Computed values

- strontium iodide (Fm-3m, #225), -1.5% biaxial strain parallel to (001): SevenNet-0 (machine-learned potential) volume per atom 43 A^3/atom; vs observed: unstrained SrI2 (Pbca): volume 41.45 Å³/atom (diffraction)
- InGa2Al2As5 (Imm2, #44): SevenNet-l3i5 (machine-learned potential) volume per atom 25 A^3/atom
- 1T-TiSe2 (P-3m1): PBE+D3(BJ) volume per atom 21 A^3/atom; vs observed: volume 21.80 Å³/atom (diffraction)
- Zr2CN (P4/mmm): PBEsol volume per atom 12 A^3/atom
- Al3As2Sb (P3m1, #156): rSCAN volume per atom 25 A^3/atom
- SnSiC2 (P-4m2): LDA volume per atom 13 A^3/atom
- hafnium titanate (P21, #4), uniaxial [001] strain of +3%: r²SCAN volume per atom 11 A^3/atom
- AlBNAs (P3m1, #156): rev-vdW-DF2 volume per atom 15 A^3/atom
- TaMo3S8 (P-6m2, #187): optB88-vdW volume per atom 19 A^3/atom
- copper tungstate (P-1, #2), uniaxial [010] strain of +1%: MACE-MPA-0 (machine-learned potential) volume per atom 12 A^3/atom; vs observed: unstrained CuWO4 (P-1): volume 11.02 Å³/atom (diffraction)
- rock-salt SnP (Fm-3m), +1.5% uniaxial strain along [001]: PBE volume per atom 22 A^3/atom
- ZrTi2N3 (P-3m1, #164), uniaxial [0001] strain of +1.5%: PBEsol volume per atom 10 A^3/atom
- Sc2TaNbO8 (P2, #3), ordering with P2 symmetry, 75% of pairs unlike: MACE-MPA-0 (machine-learned potential) volume per atom 12 A^3/atom
- W4S5Se3 (Cm, #8), ordering with Cm symmetry, 25% of pairs unlike: GFN1-xTB (tight binding) volume per atom 18 A^3/atom
- praseodymium(III) oxide (P6/mmm, #191): MACE-MPA-0 (machine-learned potential) volume per atom 22 A^3/atom; vs observed: Pr2O3 (P321): volume 15.40 Å³/atom (diffraction)
- W3Zr4MoSi8 (Pm, #6): MACE-MPA-0 (machine-learned potential) volume per atom 16 A^3/atom
- wurtzite AlAs (P63mc): RPBE volume per atom 24 A^3/atom; vs observed: AlAs (F-43m): volume 22.67 Å³/atom (diffraction)
- HfTiSi4 (Amm2, #38), uniaxial [100] strain of +0.75%: PET-OMat-S (machine-learned potential) volume per atom 15 A^3/atom
- CrCo2 (I4/mmm, #139): PET-OMat-S (machine-learned potential) volume per atom 11 A^3/atom
- GaAlN2 (P3m1, #156), +1% biaxial strain parallel to (0001): PBE volume per atom 11 A^3/atom
- Y2HgSe4 (P3m1, #156), pressure: 1.5 GPa: PET-OMat-S (machine-learned potential) volume per atom 33 A^3/atom
- BST50 (Pmm2, #25), pressure: 3 GPa: PBEsol volume per atom 12 A^3/atom
- CdMnNb2O7 (Ima2, #46): PBE+U volume per atom 13 A^3/atom
- Ga2AlAs3 (Imm2, #44), uniaxial [010] strain of +1.6%: PET-OMat-S (machine-learned potential) volume per atom 24 A^3/atom